Calculated properties

formula & symmetry & system & theory & volume [Å³ per atom] & expt. \\
\hline
CsNaZnS$_2$ & No. 119 & - & r2SCAN & 25.7 & - \\
Pd$_2$CuSn$_4$ & No. 166 & - & PET-OMAD-S (machine-learned potential) & 20.4 & - \\
Ca$_2$YS$_3$ & No. 164 & - & r2SCAN & 22.2 & - \\
Zr$_3$N$_2$ & No. 166 & +2.4% uniaxial deformation along [1$\bar{1}$00] & HSEsol & 14.3 & - \\
Ti$_3$SnO$_8$ & No. 21 & - & rigid-ion Morse (force field) & 11.9 & - \\
WRh3 & P63/mmc & - & AM05 & 13.8 & volume 14.00 Å³/atom (diffraction) \\
zinc-blende MgSe & F-43m & - & LDA & 25.3 & - \\
Ga$_5$P$_2$As$_2$Sb & No. 160 & - & HISS & 22.5 & - \\
InN & F-43m & - & SCAN+rVV10 & 15.5 & InN (P63mc): volume 15.39 Å³/atom (diffraction) \\
Al$_2$H$_5$F & No. 5 & - & r2SCAN & 8.9 & - \\
zinc molybdenum oxide (ZnMoO$_4$) & No. 88 & - & rVV10 & 11.8 & ZnMoO4 (P-1): volume 14.27 Å³/atom (diffraction) \\
LiCaIrH6 & F-43m & - & PBEsol & 9.3 & - \\